DFT results

According to hybrid DFT (HSE06), Sr5Mo2N7 in P-1 has a volume of 17.8 Å³ per atom. In the lab, Sr5Mo2N7 (P-1) shows a volume of 17.53 Å³/atom (diffraction).
According to r2SCAN+rVV10, ScTeSe in Cmcm has a volume of 26.5 Å³ per atom.